First-principles data

In experiments on unstrained Bi2Te3 (R-3m), the volume is 33.87 Å³/atom (diffraction). We ran rVV10 on rhombohedral Bi2Te3 (-3.6% strain applied along the [1-100] axis) and found that its volume per atom is 35.7 Å³/atom.
As measured, unstrained RuV (Pm-3m) has a volume of 13.50 Å³/atom (diffraction). When B2 RuV (Pm-3m) (+4.5% strain applied along the [111] axis) is calculated with LAK, the volume per atom is 14.1 Å³/atom.
When ThCr2Si2-type Ru2BaAs2 is calculated with optB86b-vdW, the volume per atom is 21.1 Å³/atom.
Experimentally, GaAgS2 (I-42d) has a volume of 21.15 Å³/atom (diffraction). We ran PET-MAD-S 1.6 (machine-learned potential) on chalcopyrite GaAgS2 (I-42d) and found that its volume per atom is 21.5 Å³/atom.
We ran PBEsol on triclinic magnesium zinc indium selenide MgZn2In2Se6 (P1) (ε_biax = -2% in the (100) plane) and found that its volume per atom is 25.2 Å³/atom.
When tetragonal barium palladium rhodium germanide BaPdRhGe2 (I-4m2) is calculated with r2SCAN, the volume per atom is 22.0 Å³/atom.
Experiment gives BP (F-43m) a volume of 11.77 Å³/atom (diffraction). When wurtzite BP (P63mc) is calculated with PET-OMAD-S (machine-learned potential), the volume per atom is 11.6 Å³/atom.
In experiments on unstrained MoO3 (Pnma), the volume is 12.69 Å³/atom (diffraction). We ran PET-OMat-S (machine-learned potential) on MoO3 (P63) (-1.2% biaxial strain in the (10-10) plane) and found that its volume per atom is 12.3 Å³/atom.
We ran r2SCAN on orthorhombic intermetallic Ca2RhCuGa (Imm2) (at 2 GPa) and found that its volume per atom is 19.9 Å³/atom.
When MgZn (Cmcm) is calculated with PBEsol, the volume per atom is 17.6 Å³/atom.
We ran HSE12 on TiNbTa4C6 (C2/m) and found that its volume per atom is 10.8 Å³/atom.
We ran PBEsol on tetragonal Tl2CuPS2 (I-4m2) and found that its volume per atom is 23.5 Å³/atom.
When HfPdAgCd (F-43m) is calculated with PET-OMat-S (machine-learned potential), the volume per atom is 18.4 Å³/atom.
We ran HSE06 on monoclinic NbRb2CsSe3Te (Cm) and found that its volume per atom is 40.8 Å³/atom.
We ran PBEsol on Si2CSn (Fmm2) (-3% biaxial strain in the (010) plane) and found that its volume per atom is 17.8 Å³/atom.
We ran r2SCAN on tetragonal intermetallic LaCoCd5 (P4/mmm) (remark: doubtful: the run may have ended in a false, metastable or unconverged electronic or spin state) and found that its volume per atom is 23.7 Å³/atom.
We ran HSE06 on monoclinic Ag2Na4Rb2SO3 (Pm) and found that its volume per atom is 21.8 Å³/atom.
When NdOs2Al2B (P4/mmm) is calculated with r2SCAN, the volume per atom is 16.6 Å³/atom.
We ran PBEsol on SrNiCuAl (R3m) and found that its volume per atom is 19.9 Å³/atom.
When monoclinic Al3Hf6CN2 (C2/m) is calculated with BEEF-vdW, the volume per atom is 16.1 Å³/atom.
We ran PET-MAD-S 1.6 (machine-learned potential) on tetragonal intermetallic IrPt4Al5 (P4/m) and found that its volume per atom is 14.3 Å³/atom.
We ran PBEsol+D3(BJ) on monoclinic cesium rubidium potassium fluoride Cs2RbKF4 (P2/m) and found that its volume per atom is 22.4 Å³/atom.
We ran PBEsol on monoclinic yttrium copper oxide YCuO2 (C2/m) and found that its volume per atom is 15.1 Å³/atom.
When Ti6Ga2C (P4/mmm) (+2% uniaxial strain along [001]) is calculated with PBEsol, the volume per atom is 14.9 Å³/atom.